Computed values

Te4O9 [R-3] was studied in r²SCAN+rVV10, where its ΔEf equals -1.10 eV/atom. BaRuB [P4/nmm] was studied in DFT-LDA, where its ΔEf equals -0.21 eV/atom. Within r2SCAN meta-GGA, SrMg2As2 [P-3m1] is found to have a ΔEf of -1.16 eV/atom. erniggliite (Tl2SnAs2S6) was studied in r²SCAN+rVV10, where its ΔEf equals -0.40 eV/atom. Experimentally, YOF (R-3m) has a formation enthalpy of -1235 kJ/mol (powder, 298 K, oxide melt drop solution calorimetry). Within r2SCAN meta-GGA, rhombohedral YOF [R-3m] is found to have a ΔEf of -4.21 eV/atom. Within r²SCAN+U, Gd3MoO7 [P212121] is found to have a ΔEf of -3.31 eV/atom. Cr5Al2C3 [R-3m] was studied in r2SCAN meta-GGA, where its ΔEf equals -0.09 eV/atom. MnSn4 [I4/mmm] (non-spin-polarized) was studied in r²SCAN+rVV10, where its ΔEf equals 0.21 eV/atom. Cs2GeSe3 [C2/m] was studied in r²SCAN+rVV10, where its ΔEf equals -1.07 eV/atom. Ni5Zn3 [Cmmm] was studied in r2SCAN meta-GGA, where its ΔEf equals -0.16 eV/atom. Within r2SCAN meta-GGA, ZnGa2SiAs4 [I-42m] is found to have a ΔEf of -0.37 eV/atom. Within r2SCAN meta-GGA, Mn5Os3 [Amm2] (non-spin-polarized) is found to have a ΔEf of 0.29 eV/atom.